{"formula": "Pb7S3Se4", "sg": "#12", "case": "neutral Pb monovacancy (next to 2 S and 4 Se), pure-element reservoirs, 28-atom supercell", "xc": "PET-OMat-S (machine-learned potential)", "defect formation enthalpy ΔH_f [eV]": 1.84}
{"formula": "TiSe", "sg": "P-6m2", "xc": "GGA-PBEsol", "density of states within about 0.4 eV of the Fermi energy [states/eV per atom]": 0.357}
{"formula": "IrRhCoAl3(110) slab", "sg": "#99", "case": "4.2-Å-thick slab", "xc": "HSEsol", "spin polarization P close to the Fermi level [%]": -12.60, "largest on-site spin moment [μ_B]": 1.756}
{"formula": "Au3SnBi3(10-11) slab", "sg": "#148", "case": "13.6-Å-thick slab", "xc": "DFT-LDA", "remark": "doubtful: it includes the strain energy of another functional's geometry", "surface formation energy [J/m²]": 0.43}
{"formula": "Mg2MoWN4", "sg": "C2/m", "xc": "SevenNet-0 (machine-learned potential)", "B_0 [GPa]": 262}
{"formula": "CaMg4Pd2", "sg": "#136", "case": "Al substituting for Mg, 1/16 substitution", "xc": "HSE06 hybrid DFT", "substitution energy E_sub [eV]": -0.41}
{"formula": "TlCdSbCl6", "sg": "#149", "xc": "PET-OMat-S (machine-learned potential)", "lowest zone-centre optic mode frequency (negative when imaginary) [cm-1]": 29.58}
{"formula": "CsTaCl6", "sg": "#12", "xc": "GGA-PBEsol", "electron band mass [m_0]": 1.51}
{"formula": "MgHf2Ni9", "sg": "#123", "case": "Ti substituting for Hf, 1/8 substitution", "xc": "GGA-PBEsol", "lattice parameter a [Å]": 3.651, "c lattice constant [Å]": 10.87, "average bond length at the dopant site (12 nearest neighbors) [Å]": 2.537, "atomic volume change ΔΩ/Ω_0 [%]": -0.788}
{"formula": "LiCu2AgO4", "sg": "#25", "xc": "r2SCAN meta-GGA", "ρ [g/cm^3]": 5.654, "mean nearest-neighbour distance [Å]": 1.920, "lattice parameter a [Å]": 2.988, "unit-cell edge length b [Å]": 5.210, "c lattice constant [Å]": 5.770, "average bond length from Cu to its 4 closest atoms [Å]": 1.917}
{"formula": "Fe5Co3", "sg": "#123", "case": "neutral Co monovacancy (site 1 of 2), 32-site supercell", "xc": "PBEsol+DMFT", "largest local d moment surviving at long times in the paramagnet [μ_B]": 2.354, "maximum instantaneous local moment of a d shell [μ_B]": 2.661}
{"formula": "NbW6Mo", "sg": "P4/mmm", "case": "neutral W vacancy (site 3 of 3), 32-atom cell, from the pure elements", "xc": "PET-OMAD-S (machine-learned potential)", "defect formation enthalpy ΔH_f [eV]": 3.37}
{"formula": "Ag3Cu2", "sg": "#166", "case": "Fe substituting for Cu (next to 3 Ag and 9 Cu), 1/16 substitution", "xc": "r2SCAN meta-GGA", "lattice parameter a [Å]": 2.809, "c lattice constant [Å]": 66.52, "average bond length at the dopant site (12 nearest neighbors) [Å]": 2.715, "atomic volume change ΔΩ/Ω_0 [%]": 0.297}
{"formula": "La4PtSeS2", "sg": "#10", "case": "Br substituting for S (site 1 of 2), 1/8 substitution", "xc": "AM05", "remark": "doubtful: it includes the strain energy of another functional's geometry", "substitution energy E_sub [eV]": 1.34}
{"formula": "CdAs2", "sg": "#98", "case": "Pb substituting for As, 1/16 substitution", "xc": "MACE-MPA-0 (machine-learned potential)", "substitution energy E_sub [eV]": 0.78}
{"formula": "Nb6PtAg", "sg": "#200", "case": "Li substituting for Ag, 1/4 substitution", "xc": "r2SCAN meta-GGA", "density of states within about 0.4 eV of the Fermi energy [states/eV per atom]": 0.976}
{"formula": "ScCuHfSe4", "sg": "Imma", "case": "Co substituting for Cu, 1 in 4", "xc": "SCAN+rVV10", "remark": "doubtful: the moment doesn't fit the electron count, so bands are partly filled on this k-mesh", "theoretical HOMO-LUMO gap [eV]": 0.000}
{"formula": "Cd2ZnSeTe2", "sg": "#156", "case": "S substituting for Te (site 3 of 4), 1/16 substitution", "xc": "r2SCAN meta-GGA", "substitution energy E_sub [eV]": -0.56}
{"formula": "Hf3Nb3Pd4Al6", "sg": "#38", "xc": "HSE06 hybrid DFT", "formation enthalpy [eV per atom]": -0.47}
{"formula": "Mn2AlSi(100) slab", "sg": "#139", "case": "5.6-Å-thick slab", "xc": "r2SCAN meta-GGA", "surface formation energy [J/m²]": 1.48}
{"formula": "In5P4Sb", "sg": "#8", "xc": "r2SCAN+D3(BJ)-ATM", "electron band mass [m_0]": 0.06}
{"formula": "InGa7P8", "sg": "#38", "case": "neutral Ga monovacancy (site 3 of 4), 32-site supercell", "xc": "HSE06 hybrid DFT", "theoretical largest energy gap near the Fermi level [eV]": 1.668, "theoretical HOMO-LUMO gap [eV]": 0.000}
{"formula": "chalcopyrite ZnSnAs2", "sg": "#122", "xc": "HSE12s", "theoretical largest energy gap near the Fermi level [eV]": 0.842, "theoretical HOMO-LUMO gap [eV]": 0.842, "lab value": "band gap = 0.75 eV"}
{"formula": "TaPdZn2", "sg": "P4/mmm", "case": "(110) surface, 8.1 Å film", "xc": "optB86b-vdW", "density of states within about 0.2 eV of the Fermi energy [states/eV per atom]": 0.644}
{"formula": "Ba4PBr5", "sg": "Immm", "xc": "r2SCAN meta-GGA", "electron band mass [m_0]": 0.53}
{"formula": "FeB2O4", "sg": "#15", "case": "neutral B on the Fe site, pure-element reservoirs, 28-atom supercell", "xc": "optPBE-vdW", "remark": "not the ground state; doubtful: it includes the strain energy of another functional's geometry", "defect formation enthalpy ΔH_f [eV]": 2.63}
{"formula": "InGa6As6Sb", "sg": "#8", "case": "Sn substituting for Ga (site 5 of 6), 1/18 substitution", "xc": "HSE06 hybrid DFT", "theoretical HOMO-LUMO gap [eV]": 0.000}
{"formula": "W5MoIr5Cu", "sg": "Pm", "case": "Ta substituting for W (site 5 of 5), 1 in 10", "xc": "HSE06 hybrid DFT", "density of states within about 0.4 eV of the Fermi energy [states/eV per atom]": 0.461}
{"formula": "MgHfZn", "sg": "#129", "xc": "optB88-vdW", "remark": "doubtful: it includes the strain energy of another functional's geometry", "formation enthalpy [eV per atom]": -0.11}
{"formula": "NaSrBi(10-10) slab", "sg": "#189", "case": "14.4-Å-thick slab", "xc": "WC", "VBM depth below vacuum [eV]": 2.44}
{"formula": "NiSbS", "sg": "P213", "xc": "GGA-PBEsol", "density of states within about 0.4 eV of the Fermi energy [states/eV per atom]": 0.453}
{"formula": "LaAlTa2O8", "sg": "Cm", "case": "neutral Ta vacancy (site 2 of 2), 48-atom cell", "xc": "GGA-PBEsol", "M_tot per cell [μ_B]": 1, "largest on-site spin moment [μ_B]": 0.345}